Experimentally, NbB (Cmcm) has a volume of 11.39 Å³/atom (diffraction). Calculations on CrB-type niobium monoboride with SCAN+rVV10 yield a cell volume per atom of 11 Å³/atom. With HSE12s, we obtain for LaRu2P2 (Fmmm) a cell volume per atom of 17 Å³/atom. With rMS-RPBEl, we obtain for tetragonal Ta₄Nb₄NiPd₃ (I4mm, tetragonal) (at 6 GPa) a cell volume per atom of 16 Å³/atom. With DFT-PBEsol, we obtain for orthorhombic InAl (Pmmn, orthorhombic) a cell volume per atom of 21 Å³/atom. Experiment gives Ta3Au (Pm-3n) a volume of 17.78 Å³/atom (diffraction). With DFT-PBEsol, we obtain for Ta3Au (P4/mmm) a cell volume per atom of 17 Å³/atom. Calculations on In2Ga2AlAs5 (I-4m2) with PET-OMat-S (machine-learned potential) yield a cell volume per atom of 26 Å³/atom. With rVV10, we obtain for orthorhombic InGaS₃ (Cmc2₁, orthorhombic) (-1.5% biaxial strain in the (010) plane) a cell volume per atom of 23 Å³/atom. With DFT (LDA), we obtain for ThOHI (R-3m) a cell volume per atom of 19 Å³/atom. With DFT-r2SCAN, we obtain for monoclinic RbKCaSnO₄ (P2/m, monoclinic) (+1.5% biaxial strain in the (001) plane) a cell volume per atom of 16 Å³/atom. Calculations on tetragonal ZrMn₂ (I4/mmm, tetragonal) with PET-OMat-S (machine-learned potential) yield a cell volume per atom of 14 Å³/atom. With DFT-r2SCAN, we obtain for cubic AgCuZnAl (F-43m, cubic) a cell volume per atom of 14 Å³/atom. Calculations on triclinic SrGaB₂S₂O₄ (P-1, triclinic) with DFT-r2SCAN yield a cell volume per atom of 14 Å³/atom. With OFR2, we obtain for Nb7W (I4/mmm) a cell volume per atom of 17 Å³/atom. Calculations on tetragonal Ta₂Al₃ (P4/m, tetragonal) with DFT-PBEsol yield a cell volume per atom of 16 Å³/atom. Calculations on TaWV2Ge2 (P4mm) with r2SCAN+D3(BJ) yield a cell volume per atom of 15 Å³/atom. Calculations on orthorhombic Ga₃AlPAs₃ (Pmm2, orthorhombic) with DFT-r2SCAN yield a cell volume per atom of 22 Å³/atom. Calculations on trigonal InAlMo₂O₈ (P-3m1, trigonal) (+0.5% biaxial strain in the (0001) plane) with PET-OMAD-S (machine-learned potential) yield a cell volume per atom of 16 Å³/atom. Calculations on orthorhombic Hg₄MgSe₂Te₃ (Imm2, orthorhombic) with PET-OMat-S (machine-learned potential) yield a cell volume per atom of 34 Å³/atom. With GAM, we obtain for monoclinic Ca₂Ag₃In (Cm, monoclinic) a cell volume per atom of 27 Å³/atom. With vdW-DF2, we obtain for tetragonal SrMgTiPt₂ (I-4m2, tetragonal) a cell volume per atom of 23 Å³/atom. Calculations on BeCd3Se4 (R3m) with DFT-PBEsol yield a cell volume per atom of 25 Å³/atom. Calculations on cubic ZrSi₅N₈ (F-43m, cubic) with DFT-PBEsol yield a cell volume per atom of 9 Å³/atom. With MS0, we obtain for TiPTe (Immm) a cell volume per atom of 19 Å³/atom. With DFT-r2SCAN, we obtain for monoclinic Sn₃Pb₃Si₄Ge₂ (Cm, monoclinic) a cell volume per atom of 29 Å³/atom.